Computed values

B1 zirconium(III) nitride was studied in PBEsol, where its formation enthalpy equals -1.93 eV atom⁻¹. Measurements on it find a formation enthalpy of -365.3 kJ/mol, or -1.893 eV/atom (fcc metal lattice, 298 K).
Within PBE, Ta4Nb2CN5 in Pm is found to have a formation enthalpy of -1.06 eV atom⁻¹.
CaMg5Te6 in Cm was studied in PBE (remark: doubtful: it includes the strain energy of another functional's geometry), where its formation enthalpy equals -0.95 eV atom⁻¹.
Within MACE-MPA-0 (machine-learned potential), CuAl6 in C2/m is found to have a formation enthalpy of -0.02 eV atom⁻¹.
An isolated sheet of MgSn5O6 in Pmm2 (1L) was studied in r²SCAN+rVV10 (remark: doubtful: it includes the strain energy of another functional's geometry), where its formation enthalpy equals -1.53 eV atom⁻¹.
Sn3Hf3S6TeSe5 in P31m was studied in PBE+D3(BJ), where its formation enthalpy equals -0.93 eV atom⁻¹.
An isolated sheet of MgI2O6 in P3 (1L) was studied in SevenNet-0 (machine-learned potential) (remark: doubtful: it includes the strain energy of another functional's geometry), where its formation enthalpy equals -0.90 eV atom⁻¹.
Within PBEsol, Al7InGa2As4Sb6 in Pm is found to have a formation enthalpy of -0.19 eV atom⁻¹.
Within LDA, YGaO3 in R-3c is found to have a formation enthalpy of -3.00 eV atom⁻¹.
Within PBE, a sheet of Ta2Sn2Se7S (remark: doubtful: it includes the strain energy of another functional's geometry) is found to have a formation enthalpy of -0.56 eV atom⁻¹.
Within LAK, In4GaP2As3 in Imm2 (remark: doubtful: it includes the strain energy of another functional's geometry) is found to have a formation enthalpy of -0.44 eV atom⁻¹.
Within SevenNet-0 (machine-learned potential), Pt8GeSi3 in C2/m (remark: doubtful) is found to have a formation enthalpy of -0.63 eV atom⁻¹.
HfZrN in Pmn21 was studied in PBE, where its formation enthalpy equals -1.22 eV atom⁻¹.
Within PET-OMAD-S (machine-learned potential), InGaS3 in Cm is found to have a formation enthalpy of -0.57 eV atom⁻¹.
romarchite (tin(II) oxide) was studied in PBEsol (remark: doubtful: it includes the strain energy of another functional's geometry), where its formation enthalpy equals -1.31 eV atom⁻¹. In the lab, SnO (P4/nmm) shows a formation enthalpy of -285.8 kJ/mol (298 K, Barin thermochemical tables).
Within vdW-DF2, an isolated sheet of GeSb2Se4 in R3m (1L) is found to have a formation enthalpy of -0.24 eV atom⁻¹.
Within rev-vdW-DF2, 3R-niobium(IV) sulfide (remark: doubtful: it includes the strain energy of another functional's geometry) is found to have a formation enthalpy of -1.19 eV atom⁻¹. In the lab, NbS2 (phase not stated) shows a formation enthalpy of -356 kJ/mol (298.15 K).
Within PBEsol, TaW3C4 in Pm-3m is found to have a formation enthalpy of -0.03 eV atom⁻¹.
Within PBE+D4, Al4AsPSb2 in Pm is found to have a formation enthalpy of -0.28 eV atom⁻¹.
PbHfNP in R3m was studied in PET-MAD-S 1.6 (machine-learned potential) (remark: doubtful: it includes the strain energy of another functional's geometry), where its formation enthalpy equals -0.72 eV atom⁻¹.
vacancy-ordered double perovskite dicesium tin hexaiodide was studied in LDA, where its formation enthalpy equals -1.31 eV atom⁻¹.
Within MACE-MPA-0 (machine-learned potential), BaSr3Zr2Sn2O12 in I4mm is found to have a formation enthalpy of -2.85 eV atom⁻¹.
Zn3SSeTe in P3m1 was studied in PBEsol (remark: doubtful: it includes the strain energy of another functional's geometry), where its formation enthalpy equals -0.57 eV atom⁻¹.
Sr2Li2AlSn in P63mc was studied in SevenNet-l3i5 (machine-learned potential), where its formation enthalpy equals -0.31 eV atom⁻¹.
Within PBEsol, B6AlInP4As4 in P1 is found to have a formation enthalpy of 0.00 eV atom⁻¹.
Within MACE-MPA-0 (machine-learned potential), tin(IV) oxide (SnO2) in I4/m is found to have a formation enthalpy of -1.75 eV atom⁻¹. Experimentally, SnO2 (tetragonal, P42/mnm) has a formation enthalpy of -580.7 kJ/mol (298 K).
Within LDA, Na2CdSi in F-43m (remark: doubtful: it includes the strain energy of another functional's geometry) is found to have a formation enthalpy of 0.01 eV atom⁻¹.
Within r²SCAN+rVV10, VNbO4 in I41md (remark: doubtful: it includes the strain energy of another functional's geometry) is found to have a formation enthalpy of -2.87 eV atom⁻¹.
Within PET-OMat-S (machine-learned potential), BVS4 in I-4 is found to have a formation enthalpy of -0.43 eV atom⁻¹.
W2Co2BP in Pmn21 was studied in PW91 (remark: doubtful: it includes the strain energy of another functional's geometry), where its formation enthalpy equals -0.41 eV atom⁻¹.
SrCu2O2 in I41/amd was studied in PBEsol, where its formation enthalpy equals -1.42 eV atom⁻¹.
gamma-molybdenum monocarbide was studied in PBEsol (remark: doubtful: it includes the strain energy of another functional's geometry), where its formation enthalpy equals -0.26 eV atom⁻¹. Measurements on it find a formation enthalpy of -8.4 kJ/mol (simple hexagonal, 298 K).